First-principles data

Crystal & Symmetry & System & experimental value & Method & Result \\
\hline
TiSi2-type titanium digermanide & - & uniaxial strain ∥ [001]: -1% & - & DFT-PBEsol & electronic density of states near the Fermi level (within about 0.2 eV) 0.348 states/eV per atom; ΔE vs. the undeformed cell 1.294 meV per atom; tension-positive uniaxial stress -2.954 GPa \\
rhombohedral Bi2Se3 & R-3m & -1.2% uniaxial strain along [11-20] & unstrained Bi2Se3 (R-3m): volume 28.38 Å³/atom (diffraction) & GFN1-xTB (tight binding) & V/N 25.6 A^3/atom \\